Compound	Space group	Case	Theory	Remark	Result	measured
zirconium niobium carbide Zr2Nb2C3	C2/m, #12	-	SG4	-	density of states within about 0.2 eV of the Fermi level 0.311 states/eV per atom	-
L12 Mn3Ge	-	-	r2SCAN+SOC	-	density of states within about 0.2 eV of the Fermi level 0.613 states/eV per atom; largest spin moment on one atom 3.190 μB; largest orbital moment on one atom, in size 0.003 μB	ordered moment 0.87 μB (powder, for Mn, saturation magnetisation per Mn)
Co2Cu4AgMg	Pmm2	on the lattice of Co2Cu4AgAl	PBEsol	-	density of states within about 0.2 eV of the Fermi level 0.854 states/eV per atom; spin polarisation near the Fermi level -63.04 %; largest spin moment on one atom 1.402 μB	-
gadolinium manganese silicide GdMn2Si2	I4/mmm, #139	-	PBEsol+SOC	-	density of states within about 0.2 eV of the Fermi level 0.539 states/eV per atom; largest spin moment on one atom 6.723 μB; largest orbital moment on one atom, in size 0.026 μB	-
Zr2PdLi3Al2 intermetallic	P3m1, #156	in the unit cell of Zr2PdCu3Al2	r2SCAN+rVV10	-	density of states within about 0.2 eV of the Fermi level 0.629 states/eV per atom	-
MoTaY2CSi2	Cm, #8	in the unit cell of Y2CrMoCSi2	PBEsol	-	density of states within about 0.2 eV of the Fermi level 0.441 states/eV per atom	-
Si2C3	Imma	+2.4% biaxial strain in the (010) plane	HSE06+D3(BJ)	doubtful: the k-mesh, or the interpolation on it, may be too coarse	density of states within about 0.2 eV of the Fermi level 0.201 states/eV per atom	-
CdI2-type zirconium ditelluride	-	-2% [11-20] uniaxial strain	r2SCAN	-	density of states within about 0.2 eV of the Fermi level 0.246 states/eV per atom; mean Fermi velocity 4.253 10⁵ m/s	-
vanadium boride V3B4	Immm, #71	-	PBEsol	-	density of states within about 0.2 eV of the Fermi level 0.405 states/eV per atom	-
TaCo	R-3m	-	r2SCAN+SOC	-	density of states within about 0.2 eV of the Fermi level 0.891 states/eV per atom; largest spin moment on one atom 1.604 μB; largest orbital moment on one atom, in size 0.070 μB; energy relative to the Pnma structure 386.3 meV/atom	-
ScMnPt2 intermetallic	P4/mmm, #123	(001) plane strained biaxially by -1.2%	TM	-	density of states within about 0.2 eV of the Fermi level 0.352 states/eV per atom; mean Fermi velocity 4.729 10⁵ m/s; spin polarisation near the Fermi level -82.40 %; largest spin moment on one atom 3.604 μB	-
rhenium iron rhodium germanide ReFeRhGe	F-43m, #216	-	PBEsol	-	density of states within about 0.2 eV of the Fermi level 1.030 states/eV per atom; mean Fermi velocity 2.695 10⁵ m/s; spin polarisation near the Fermi level 5.24 %; largest spin moment on one atom 1.970 μB	-
KReBr6	R-3	-2% biaxial strain in the (0001) plane	OFR2	-	density of states within about 0.2 eV of the Fermi level 0.597 states/eV per atom; spin polarisation near the Fermi level 100 %; largest spin moment on one atom 1.647 μB	-
Zr5FeZn4 intermetallic	P4/mmm, #123	-	PBEsol+SOC	-	density of states within about 0.2 eV of the Fermi level 0.500 states/eV per atom; largest spin moment on one atom 0.971 μB; largest orbital moment on one atom, in size 0.027 μB	-
FeNi6Ge	P4/mmm	+0.8% uniaxial strain along [001]	SCAN	-	density of states within about 0.2 eV of the Fermi level 0.558 states/eV per atom; spin polarisation near the Fermi level -51.15 %; largest spin moment on one atom 3.211 μB	-
strontium cobalt phosphide SrCo4P3	P4/mmm, #123	-	optB86b-vdW	-	density of states within about 0.2 eV of the Fermi level 0.466 states/eV per atom	-
titanium palladium germanide TiPdGe	P-62m, #189	+0.8% [0001] uniaxial strain	vdW-DF3-opt2	-	density of states within about 0.2 eV of the Fermi level 0.533 states/eV per atom; energy relative to the unstrained cell 0.371 meV/atom; uniaxial stress, positive in tension 0.743 GPa	-
strontium platinum manganese germanide SrPtMnGe2	I-4m2, #119	-	vdW-DF	-	density of states within about 0.2 eV of the Fermi level 0.517 states/eV per atom; spin polarisation near the Fermi level 17.98 %; largest spin moment on one atom 3.150 μB	-
TiPSe	Immm, #71	-	r2SCAN	-	density of states within about 0.2 eV of the Fermi level 0.144 states/eV per atom	-
TaW2 intermetallic	Fd-3m, #227	-	PBEsol	-	density of states within about 0.2 eV of the Fermi level 0.920 states/eV per atom; shear modulus (Hill average) 89.51 GPa; Young's modulus (Hill average) 242.2 GPa; elastic constant C11 365.3 GPa; elastic constant C12 229.7 GPa; elastic constant C44 107.8 GPa	-
vanadium nickel sulfide VNi2S6	C2/m, #12	-	rVV10	-	density of states within about 0.2 eV of the Fermi level 0.507 states/eV per atom; spin polarisation near the Fermi level 60.32 %; shear modulus (Hill average) 11.67 GPa; Young's modulus (Hill average) 32.19 GPa; largest spin moment on one atom 0.914 μB; Poisson's ratio (Hill average) 0.380	-
Sn3Si6C	Imm2	+1% biaxial strain in the (001) plane, other dimensions held	mBEEF	doubtful: the k-mesh, or the interpolation on it, may be too coarse	density of states within about 0.2 eV of the Fermi level 0.135 states/eV per atom	-
V2Mn2Se3S3	Pm, #6	-	PBEsol	-	density of states within about 0.2 eV of the Fermi level 0.684 states/eV per atom; spin polarisation near the Fermi level -16.81 %; largest spin moment on one atom 2.740 μB	-
lanthanum phosphide (LaP)	Fm-3m, #225	in the unit cell of AmP	MS-B86bl	-	density of states within about 0.2 eV of the Fermi level 0.125 states/eV per atom	-